1. GeSi3O8 (#143): rigid-ion Morse (force field) volume 17.6 Å³/atom
2. layered perovskite KLaTiO4, +0.8% biaxial strain in the (001) plane: r2SCAN calculated band gap 2.88 eV; vs experiment: unstrained KLaTiO4 (P4/nmm): band gap = 4.09 eV (powder)
3. Cs2Mn3GeP4 (#21): PBE net moment 0.54 μB/atom
4. TiTaNbCo9 (#38): PET-OMat-S (machine-learned potential) bulk modulus 212 GPa
5. CsBi2 (#227): PBEsol energy of formation -0.33 eV/atom
6. TiNbRu4 (#216): MACE-MPA-0 (machine-learned potential) (remark: without LO-TO splitting) top optical phonon 313 cm-1
7. MgZnO2 (#160), -1.2% biaxial strain in the (0001) plane: r2SCAN volume 11.6 Å³/atom
8. InMnO3 (#194), -2.4% biaxial strain in the (0001) plane: PBEsol (remark: not the ground state) strain normal to the (0001) plane 2.154 %